| Formula | Space group | Case | Theory | Remark | Result | experiment |
|---|---|---|---|---|---|---|
| trigonal Pt4O4SeS3 | P3m1 | - | r²SCAN+rVV10 | - | atomic volume 14.4 A^3/atom | - |
| Si2N2O | Cmc21 | F substituting for O, 1 in 6 | PBE+D3(BJ) | - | total spin moment per cell 0.999 Bohr magnetons; maximum site-projected spin moment 0.149 Bohr magnetons | - |
| monoclinic Zr2NbCN2 | Cm | - | GGA-PBEsol | - | DOS near E_F (about ±0.4 eV) 0.477 states/eV per atom | - |
| Fe3Ge | Pm-3m | (111) surface, 8.3 Å film | GGA-PBEsol | - | DOS near E_F (about ±0.2 eV) 0.688 states/eV per atom; electron spin polarization in an energy window around E_F -48.94 %; maximum site-projected spin moment 2.262 Bohr magnetons | - |
| monoclinic ordered HfGe1.5Si0.5N4 | Pm | - | AM05 | - | atomic volume 13.5 A^3/atom | - |
| Cu2H | C2/m | neutral Cu vacancy, 36-atom cell, H-rich | MACE-MPA-0 (machine-learned potential) | - | formation energy E_f 0.47 eV | - |
| triclinic Cd12S10TeSe | P1 | - | HSE06@PBE | - | calculated energy gap 1.57 eV | - |
| tetragonal AlNi | P4/mmm | - | GGA-PBEsol | doubtful | atomic volume 11.7 A^3/atom | AlNi (Pm-3m): volume 11.96 Å³/atom (diffraction) |
| trigonal ordered InAs0.5Sb0.5 | P3m1 | (11-20) face, 4.4 Å film | GGA-PBEsol | - | mean distance to the closest neighbouring atom 2.633 angstrom; film thickness (nucleus to nucleus) 3.083 angstrom; shortest nearest-neighbor distance 2.585 angstrom | - |
| rhombohedral PbSnSSe | R3m | (11-20) face, 12.8 Å film | PET-OMAD-S (machine-learned potential) | - | surface energy γ 0.33 J m-2 | - |
| orthorhombic Sc2GaN3 | Immm | substitutional Si impurity at the N site (SiN) (site 1 of 2), 6.67% Si | GGA-PBE | doubtful: the moment doesn't fit the electron count, so bands are partly filled on this k-mesh | calculated E_LUMO − E_HOMO 0.000 eV | - |
| orthorhombic Al2SiO5 | Cmcm | neutral Al antisite on the Si site (AlSi), 48-atom cell | DFT-LDA | doubtful: the moment doesn't fit the electron count, so bands are partly filled on this k-mesh | total spin moment per cell 0.842 Bohr magnetons; maximum site-projected spin moment 0.207 Bohr magnetons | - |
| InGa2AlO6 | R3 | neutral In vacancy, 40-atom cell | r²SCAN+rVV10 | - | total spin moment per cell 3 Bohr magnetons; maximum site-projected spin moment 0.504 Bohr magnetons | - |
| α-PbO2-type germanium oxide | Pbcn | - | r²SCAN | - | unit-cell edge length a 4.318 angstrom; b lattice parameter 5.332 angstrom; length of lattice vector c 4.780 angstrom; mass per unit volume 6.315 g cm⁻³; mean distance to the closest neighbouring atom 1.869 angstrom; shortest nearest-neighbor distance 1.869 angstrom | GeO2 (tetragonal, P42/mnm): density 6.24 g/cm³ |
| MgSn2Pb2Se3Te2 | Cm | - | GGA-PBE | - | atomic volume 29.8 A^3/atom | - |
| cassiterite (stannic oxide) | - | substitutional N impurity at the O site (NO), under +2% of biaxial strain in the (001) plane, 1 in 16 | DFT-LDA | - | total spin moment per cell 1 Bohr magnetons; maximum site-projected spin moment 0.850 Bohr magnetons | - |
| monoclinic VWSi4 | C2/m | (110) face, 8.8 Å film | GGA-PBEsol | - | surface energy γ 2.54 J m-2 | - |
| orthorhombic FeCoNi | Imm2 | (010) face, 5.3 Å film | GGA-PBEsol | - | DOS near E_F (about ±0.2 eV) 1.241 states/eV per atom; electron spin polarization in an energy window around E_F -69.05 %; maximum site-projected spin moment 2.818 Bohr magnetons | - |
| rhombohedral MgPbSSe | R3m | substitutional As impurity at the S site (AsS), 1 in 7 | PET-OMat-S (machine-learned potential) | - | substitutional energy 1.79 eV | - |
| rhombohedral ordered Mg0.5Zn0.5O | R-3m | (10-10) face, 3.5 Å film | PBE+D3 | - | EA 4.21 eV | - |
| rhombohedral GeSe | R3m | sheet, 3 layers | DFT-LDA | doubtful | work function φ 5.14 eV | GeSe (Pnma): work function 5.27 eV (photoemission) |
| 3C-elemental silver | - | (001) face, 16.2 Å film | CHGNet 0.3.0 (machine-learned potential) | - | surface energy γ 0.56 J m-2 | Ag (Fm-3m): mean surface energy 1.14 J/m² (crystal-vapor) |
| tetragonal HfZr2N3 | I4/mmm | (110) face, 4.6 Å film | DFT-LDA | - | work function φ 2.33 eV | - |
| B2 ruthenium monoaluminide | - | - | PW91 | doubtful: it includes the strain energy of another functional's geometry | E_f -0.64 eV atom⁻¹ | formation enthalpy -124 kJ/mol (give or take 0.017, by direct synthesis calorimetry) |